At the HSE level, KGeP in P6₃mc shows a calculated energy band gap of 1.35 eV.

At the HSE level, Cd5OS4 in P21 shows a calculated energy band gap of 1.91 eV.

At the HSE level, Ba6ZrS8 in Fm-3m shows a calculated energy band gap of 3.18 eV.

In experiments on TaCuN2 (R-3m), the band gap is 1.5 eV (delafossite, powder, diffuse reflectance). At the HSE level, delafossite TaCuN₂ shows a calculated energy band gap of 1.53 eV.

At the HSE level, β-Ca2SiO4 in P21/c shows a calculated energy band gap of 6.64 eV.

In experiments on Zr0.8Y0.2O1.9 (alloy, Fm-3m), the optical gap is 6.0 eV (direct allowed transition fit; aerosol-assisted CVD film, Tauc plot). At the DD-RSH-CAM with spin-orbit coupling level, the yttrium zirconium oxide Y₂Zr₈O₁₉ in P4̄m2 shows a calculated energy band gap of 4.53 eV.

At the HSE level, the calcium aluminum oxide CaAl₂O₄ in P2₁ shows a calculated energy band gap of 6.01 eV.

According to HSE, Al₂MgSiN₄ in Pmn2₁ has a calculated energy band gap of 5.66 eV.

Experimentally, Ga0.5In0.5As (alloy) has a band gap of 0.8 eV (polycrystal, 100 K, direct, n = 5e16 to 2.5e18 cm-3, photoconductivity). At the G0W0 with spin-orbit coupling level, CuAu-type GaInAs₂ shows a calculated energy band gap of 0.60 eV.

At the DD-RSH-CAM level, Si₂H₂S₃ in P4̄2₁c shows a calculated energy band gap of 5.34 eV.

According to r²SCAN, Sc2V2C3 in C2/m has a calculated energy band gap of 0.00 eV.

At the HSE level, Tl2S3 in Cmc21 shows a calculated energy band gap of 1.27 eV.

At the r²SCAN level, Al₂ZnO₄ spinel shows a calculated energy band gap of 4.77 eV.

At the HSE level, MgSr₂TeO₆ in C2/m shows a calculated energy band gap of 4.58 eV.

According to HSE, CaLaMgTaO6 in Pc has a calculated energy band gap of 5.88 eV.

According to r²SCAN, the sodium platinum silicide NaPt₄Si₃ in P4/mmm has a calculated energy band gap of 0.00 eV.

In experiments on BiKS2 (R-3m), the band gap is 1.55 eV (powder, diffuse reflectance). At the HSE level, α-NaFeO2-type BiKS₂ shows a calculated energy band gap of 2.11 eV.

According to HSE, Mn2In2O7 in Fd-3m has a calculated energy band gap of 2.64 eV.

According to r²SCAN, the yttrium zirconium nitride Y₅ZrN₆ in C2/m has a calculated energy band gap of 0.00 eV.

At the HSE level, Si₂C₂H₃Cl₅ in P1̄ shows a calculated energy band gap of 6.41 eV.

At the r2SCAN+rVV10 level, Rb3DyO3 in C2/m (remark: 4f levels left out) shows a calculated energy band gap of 2.44 eV.

According to HSE, BaLa8CoSi6O26 in P3 has a calculated energy band gap of 5.12 eV.

At the HSE level, the calcium thorium iodide CaThI₆ in P3̄1c shows a calculated energy band gap of 3.84 eV.

According to r²SCAN, the Mn-Pd compound MnPd₅ in Cmmm has a calculated energy band gap of 0.00 eV.